PET-OMat-S (machine-learned potential) predicts that kyawthuite (bismuth antimonate) in C2/c ((001)-plane biaxial strain: +1%) has an E(ε) − E(0) of 1.809 meV/atom and an average in-plane normal stress (+ tensile, − compressive) of 2.000 GPa.

PBEsol+D3(BJ) gives wurtzite indium(III) phosphide in P63mc (remark: without LO-TO splitting) a highest-frequency Γ mode without LO–TO splitting of 340 1/cm. As measured, InP (zinc blende (B3), F-43m) has a highest zone-centre phonon of 306.9 cm⁻¹ (confocal micro-Raman).

DFT (PBEsol) predicts that Ba1 Hf1 O6 Sn1 Zr1 in I-4 has an enthalpy of formation of -2.92 eV per atom.

r²SCAN+rVV10 gives α-cristobalite silicon dioxide a calculated band gap Eg of 6.36 eV. In the lab, SiO2 (amorphous, fused silica) shows a band gap of 9.0 eV (298 K).

DFT (PBE) predicts that Ge3 N8 Si2 Sn1 in Pm has a calculated band gap Eg of 2.19 eV.

PBE+U predicts that Ca2FeAlO5 in Ima2 has a maximum atom-resolved spin moment of 4.210 Bohr magnetons.

DFT (PBEsol) predicts that silver lead tin sulfide (Ag2PbSnS4) in C2/m (+1.6% axial strain along [100] at fixed cross-section) has a density of electronic states g(E) within roughly 0.2 eV on either side of the Fermi level of 0.221 states/eV per atom, an E(ε) − E(0) of 1.548 meV/atom and a σ_uniaxial (tensile > 0) of 1.594 GPa.

DFT (PBEsol) gives tungsten ruthenium nitride (WRuN2) in P3m1 (remark: without LO-TO splitting) a highest-frequency Γ mode without LO–TO splitting of 730 1/cm.

PET-OMat-S+D3(BJ) (machine-learned potential) predicts that Ga2AsSb in P3m1 has an atomic volume of 25.9 Å3/atom.

revPBE+D3(BJ) predicts that Al3AsSb2 in Imm2 has a directional harmonic mean hole mass ⟨1/mh*⟩⁻¹ of 0.209 m0, an arithmetic mean of the Voigt and Reuss shear moduli of 32.48 GPa, a VRH-averaged elastic modulus E of 83.01 GPa, a VRH Poisson's ratio of 0.278 and a theoretical Vickers hardness (Hv, empirical model) of 4.904 GPa.

PW91 predicts that indium arsenide (In6As) in R-3m (remark: doubtful: it includes the strain energy of another functional's geometry) has an enthalpy of formation of 0.11 eV per atom.

MS2 gives silver selenide (AgSe) in F-43m a density of electronic states g(E) within roughly 0.2 eV on either side of the Fermi level of 0.868 states/eV per atom and an average band velocity magnitude at EF of 5.169 10⁵ m/s.

DFT (PBEsol) gives Fe3Ag intermetallic in Pm-3m a bulk modulus B of 179 GPa.

DFT (PBE) predicts that La3 N3 O4 Si2 in Immm ((001)-plane biaxial strain: +0.75%) has a maximum first-shell Si–neighbour separation r_max of 1.892 Å and an out-of-plane strain ε⊥ for the (001) orientation of -0.837 %.

DFT (PBEsol) predicts that MnCo7 in P4/mmm has a magnetization M of 1.35 μB/atom.

DFT (r2SCAN) predicts that Mg3MnZn2O6 in P3m1 (P3m1 order with 25% unlike pairs) (remark: not the ground state) has an atomic volume of 12.1 Å3/atom.

PET-OMAD-S (machine-learned potential) predicts that As1 Bi1 Ca1 Sn2 in P3m1 has an enthalpy of formation of -0.26 eV per atom.

DFT (PBEsol) gives manganese(II) sulfide (MnS) in P63/mmc (same cell size and shape as MnSe) a maximum atom-resolved spin moment of 4.096 Bohr magnetons. In the lab, unstrained MnS (α, Fm-3m) shows an ordered moment of 5 μB (for Mn, low temperature, neutron diffraction).

DFT (PBEsol) gives scandium indium aluminum nitride (Sc2In3AlN6) in Amm2 a cell parameter a of 4.528 Å, a lattice parameter b of 4.552 Å, a cell parameter along the c axis of 13.43 Å, a density of 6.543 g cm⁻³, a mean nearest-neighbor separation of 2.169 Å and a shortest In–neighbor distance in the first coordination shell of 2.234 Å.

DFT (PBE) predicts that C1 N4 Si2 in Aea2 ((001)-plane biaxial strain: -2.4%) has a calculated band gap Eg of 4.42 eV.

DFT (PBEsol) predicts that silver indium oxide (AgIn3O2) in R-3m has a density of 6.358 g cm⁻³, a mean nearest-neighbor separation of 2.133 Å, a cell parameter a of 7.471 Å, a cell parameter along the c axis of 7.852 Å and a ⟨dNN⟩ (In site, 2-fold coordination) of 2.235 Å.

optB88-vdW gives copper cadmium tin oxide (Cu2CdSnO4) in I4mm (at 15 GPa) an atomic volume of 11.3 Å3/atom.

PET-OMat-S (machine-learned potential) predicts that Co1 Ni1 Pd1 Pt1 Si8 in R3m has a lowest zone-centre optic mode frequency (negative when imaginary) of 39.51 1/cm.

DFT (r2SCAN) predicts that BaCa2Ti3O9 in Cmmm has an atomic volume of 11.9 Å3/atom.